Simulation summary

At the PBEsol0 level, CdZnSSe in R3m shows a calculated bandgap of 2.63 eV. As measured, Cd0.5Zn0.5S0.5Se0.5 (wurtzite, P63mc) has a band gap of 2.45 eV (film, 300 K, optical transmission).